Computed values

When hexagonal CO2 (carbon dioxide) (space group P6222, #180) (under 12 GPa pressure) is calculated with MACE-MPA-0+D3(BJ) (machine-learned potential), the atomic volume is 8.2 Å³ per atom. Measurements on CO2 (Pa-3) at ambient pressure find a volume of 14.82 Å³/atom (150 K, diffraction).
When ZrSiC2 (space group Cm) (at 6 GPa) is calculated with PET-OMat-S (machine-learned potential), the atomic volume is 11.9 Å³ per atom.
When tetragonal Ba2TiPbO6 (space group P4/mmm, #123) (under 15 GPa pressure) is calculated with SevenNet-l3i5 (machine-learned potential), the atomic volume is 13.3 Å³ per atom.
We ran PET-OMat-S (machine-learned potential) on trigonal ordered Cd0.5Zn0.5S0.75Se0.25 (space group P3m1, #156) and found that its atomic volume is 24.0 Å³ per atom.
We ran SevenNet-0 (machine-learned potential) on tetragonal ordered PbS0.5Se0.5 (space group P4/mmm, #123) (under 3 GPa pressure) and found that its atomic volume is 27.0 Å³ per atom.
When Ni2MnIn (space group Fm-3m) is calculated with PBE, the atomic volume is 13.9 Å³ per atom. When it is measured, the volume is 13.96 Å³/atom (diffraction).
When WZ aluminium arsenide is calculated with PBE (remark: doubtful), the atomic volume is 23.5 Å³ per atom. Experimentally, AlAs (F-43m) has a volume of 22.67 Å³/atom (diffraction).
We ran rev-vdW-DF2 on NbZrSnS6 (space group P3m1) and found that its atomic volume is 21.4 Å³ per atom.
We ran LDA on Mo2Se3Te (space group P3m1) (P3m1 order with 6% unlike pairs) and found that its atomic volume is 20.9 Å³ per atom.
When orthorhombic TaMoN2 (space group Imm2, #44) is calculated with MACE-MPA-0 (machine-learned potential), the atomic volume is 10.5 Å³ per atom.
We ran PBE on orthorhombic YFeCu (space group Imma, #74) (ε_biax = -2% in the (001) plane) and found that its atomic volume is 16.2 Å³ per atom.
We ran MACE-MPA-0 (machine-learned potential) on orthorhombic Mg5ZnS6 (space group Cmmm, #65) and found that its atomic volume is 17.6 Å³ per atom.
When rhombohedral ordered In0.6Ga0.4P0.8As0.2 (space group R3m, #160) is calculated with MACE-MPA-0 (machine-learned potential), the atomic volume is 25.0 Å³ per atom.
When alpha-quartz silicon(IV) oxide (space group P3121, #152) (ε_biax = -1.2% in the (0001) plane) is calculated with Tersoff (force field), the atomic volume is 13.6 Å³ per atom. In experiments on unstrained SiO2 (P3221), the volume is 12.56 Å³/atom (298 K, diffraction).
When tetragonal ordered Zr0.75Ti0.25O2 (space group P-4m2, #115) (under 7.5 GPa pressure) is calculated with revPBE, the atomic volume is 10.9 Å³ per atom.
When triclinic ordered Na0.5Li0.5CuO2 (space group P-1, #2) is calculated with MACE-MPA-0 (machine-learned potential), the atomic volume is 11.1 Å³ per atom.